DFT results

## RhCu7 (space group Fm-3m)
PET-MAD-S 1.6 (machine-learned potential) results
polycrystalline shear modulus in the Voigt-Reuss-Hill approximation: 61.38 GPa
E<sub>VRH</sub>: 162.2 GPa
C11: 195.3 GPa
C12: 128.8 GPa
C44: 92.45 GPa
VRH Poisson's ratio: 0.321

## LiSe (space group P63/mmc)
PBEsol results
polycrystalline shear modulus in the Voigt-Reuss-Hill approximation: 7.87 GPa
E<sub>VRH</sub>: 21.96 GPa
C11: 44.64 GPa
C12: 42.17 GPa
C13: 9.88 GPa
C33: 101.9 GPa

## monoclinic La<sub>2</sub>ZnPtO<sub>6</sub> (space group C2/m, #12)
MACE-MPA-0 (machine-learned potential) results
polycrystalline shear modulus in the Voigt-Reuss-Hill approximation: 31.21 GPa
E<sub>VRH</sub>: 87.11 GPa
energy relative to the P21/c phase: 18.80 meV per atom
VRH Poisson's ratio: 0.396
longitudinal sound speed in the polycrystalline material: 4.729 km s⁻¹
transverse sound velocity v<sub>t</sub> of the polycrystalline aggregate: 1.965 km s⁻¹

## hexagonal GeTe (space group P6<sub>3</sub>/mmc, #194)
PET-MAD-S 1.6 (machine-learned potential) results
polycrystalline shear modulus in the Voigt-Reuss-Hill approximation: 37.43 GPa
E<sub>VRH</sub>: 88.99 GPa
C11: 80.84 GPa
C12: 26.84 GPa
C13: 31.03 GPa
C33: 90.57 GPa
experiment: GeTe (R3m): shear modulus = 23.4 GPa (ultrasonic pulse-echo time of flight); GeTe (rhombohedral, R3m): Young's modulus = 58.5 GPa (ceramic, 300 K, derived from ultrasonic sound velocities)

## tetragonal CuPd<sub>5</sub>Cd<sub>2</sub> (space group I4/mmm, #139)
SevenNet-l3i5 (machine-learned potential) results
polycrystalline shear modulus in the Voigt-Reuss-Hill approximation: 37.57 GPa
E<sub>VRH</sub>: 103.0 GPa
C11: 178.5 GPa
C12: 90.73 GPa
C13: 127.7 GPa
C33: 153.6 GPa

## trigonal Ta<sub>4</sub>W<sub>2</sub>Mo<sub>3</sub> (space group P-3m1, #164)
PET-OMAD-S (machine-learned potential) results
polycrystalline shear modulus in the Voigt-Reuss-Hill approximation: 76.11 GPa
E<sub>VRH</sub>: 205.5 GPa
C11: 325.8 GPa
C12: 178.4 GPa
C13: 183.4 GPa
C33: 317.9 GPa

## tetragonal CaCuTe<sub>2</sub> (space group P4/mmm, #123)
MACE-MPA-0 (machine-learned potential) results
polycrystalline shear modulus in the Voigt-Reuss-Hill approximation: 12.50 GPa
E<sub>VRH</sub>: 34.10 GPa
C11: 65.86 GPa
C12: 42.10 GPa
C13: 21.45 GPa
C33: 74.76 GPa

## monoclinic Ni<sub>5</sub>Te<sub>8</sub> (space group C2/m, #12)
PET-OMat-S (machine-learned potential) results
polycrystalline shear modulus in the Voigt-Reuss-Hill approximation: 30.16 GPa
E<sub>VRH</sub>: 78.21 GPa
VRH Poisson's ratio: 0.297
longitudinal sound speed in the polycrystalline material: 3.656 km s⁻¹
transverse sound velocity v<sub>t</sub> of the polycrystalline aggregate: 1.966 km s⁻¹
Debye temperature (elastic): 235.0 K

## CaNi2Ga (space group P63/mmc)
PET-OMat-S (machine-learned potential) results
polycrystalline shear modulus in the Voigt-Reuss-Hill approximation: 29.92 GPa
E<sub>VRH</sub>: 77.43 GPa
C11: 160.9 GPa
C12: 71.63 GPa
C13: 18.26 GPa
C33: 80.86 GPa

## PtCuAl6 (space group P4/mmm)
PET-OMat-S (machine-learned potential) results
polycrystalline shear modulus in the Voigt-Reuss-Hill approximation: 18.27 GPa
E<sub>VRH</sub>: 51.63 GPa
C11: 141.6 GPa
C12: 85.49 GPa
C13: 64.02 GPa
C33: 178.3 GPa

## triclinic C<sub>10</sub>H<sub>6</sub>Br<sub>6</sub>N<sub>2</sub>O<sub>2</sub> (space group P-1, #2)
rVV10 results
polycrystalline shear modulus in the Voigt-Reuss-Hill approximation: 6.48 GPa
E<sub>VRH</sub>: 16.58 GPa
VRH Poisson's ratio: 0.279

## trigonal CsKZn<sub>2</sub>As<sub>2</sub> (space group P-3m1, #164)
BLYP results
polycrystalline shear modulus in the Voigt-Reuss-Hill approximation: 19.61 GPa
E<sub>VRH</sub>: 48.21 GPa
C11: 77.04 GPa
C12: 22.09 GPa
C13: 9.55 GPa
C33: 44.21 GPa